DFT results

Calculations on Ca3NSb in No. 221 (+0.8% uniaxial strain along [001]) with PBEsol yield a Voigt-Reuss-Hill Poisson ratio ν_VRH of 0.165, a vL (polycrystal) of 5.867 km/s, an aggregate shear-wave velocity VS of 3.716 km/s and an elastic-constant Debye temperature TD of 432.5 K.

With PBEsol, we obtain for rock-salt lithium chloride in No. 225 a Voigt-Reuss-Hill Poisson ratio ν_VRH of 0.225, a vL (polycrystal) of 5.550 km/s, an aggregate shear-wave velocity VS of 3.308 km/s and an elastic-constant Debye temperature TD of 430.6 K. Experimentally, it has a Poisson's ratio of 0.244 (single crystal, 300 K), a longitudinal speed of sound of 5.26 km/s (298 K), a transverse speed of sound of 3.052 km/s (rock salt, 295 K, Hill average of single-crystal constants, ultrasonic pulse) and a Debye temperature of 420 K (from measurements near half the Debye temperature).